Formula	Symmetry	experiment	Method	Result
rhombohedral Os₃Te₈	R-3	-	r²SCAN+rVV10	formation energy from the elements -0.04 eV per atom
trigonal BaCu₂GeS₄	P3₁21	band gap = 2.49 eV (UV-vis diffuse reflectance)	r²SCAN	calculated energy band gap 1.43 eV